Calculated properties

We ran DFT (PBEsol) on rhombohedral Hf₃Zr₂O₁₀ in R-3m, No. 166 and found that its conduction-band effective mass is 0.91 m0.
We ran DFT (PBEsol) on zinc-blende FeN in F-43m, No. 216 (+2.4% biaxial strain in the (001) plane) and found that its ρ is 6.237 g/cm³, its average nearest-neighbor distance is 1.822 Å, its shortest bond length from Fe to its first coordination sphere is 1.822 Å, its distance from Fe to its farthest first-shell neighbor is 1.822 Å and its out-of-plane strain normal to (001) is -3.370 %.
We ran DFT (PBEsol) on Co in Fm-3m and found that its net magnetic moment μ is 1.58 μB/atom. In experiments on Co (Fm-3m), the saturation moment per atom is 1.751 μB (fcc, extrapolated from measurements above the hcp-fcc transformation).
We ran DFT (PBE) on Hf5C2N3 in C2/m (-4.5% biaxial strain in the (001) plane) and found that its calculated VBM–CBM gap is 0.00 eV.
We ran DFT (PBE) on CuGaTi2S6 in P4/mmm and found that its E_form is -0.35 eV/atom.
When FeSi-type OsSi in P2₁3, No. 198 is calculated with DFT (PBEsol) (remark: without LO-TO splitting), the top zone-centre optical mode is 477 1/cm.
When CaPb2 in P63/mmc is calculated with DFT (PBE), the N(E) within ~0.2 eV of EF is 0.422 states/eV per atom.
When cubic TiTaRu₄ in F-43m, No. 216 is calculated with DFT (PBE), the N(E) within ~0.2 eV of EF is 1.279 states/eV per atom.
When BN in F-43m is calculated with DFT (PBEsol), the unit-cell edge length a is 3.607 Å, the ρ is 3.511 g/cm³, the average nearest-neighbor distance is 1.562 Å, the shortest bond length from N to its first coordination sphere is 1.562 Å and the distance from N to its farthest first-shell neighbor is 1.562 Å. Experimentally, it has a = 3.617 Å (X-ray diffraction) and a density of 3.45 g/cm³ (cubic (borazon), single crystal).
We ran bond-order (force field) on wurtzite CdSe (+3% uniaxial strain along [0001]) and found that its elastic strain energy is 5.352 meV per atom and its uniaxial stress (tension positive) is 2.089 GPa.
When monoclinic InGa₂N₃ in Cm, No. 8 is calculated with DFT-LDA, the calculated lowest direct bandgap is 0.650 eV.
We ran DFT (PBE) on NiAs-type IrSn in P63/mmc (+3% uniaxial strain along [1-100]) and found that its unit-cell edge length a is 4.108 Å, its cell length c is 5.633 Å, its ρ is 12.86 g/cm³, its average nearest-neighbor distance is 2.731 Å, its shortest bond length from Sn to its first coordination sphere is 2.731 Å and its distance from Sn to its farthest first-shell neighbor is 2.742 Å. In the lab, unstrained IrSn (NiAs type (B8), P63/mmc) shows a = 3.99, c = 5.57 Å.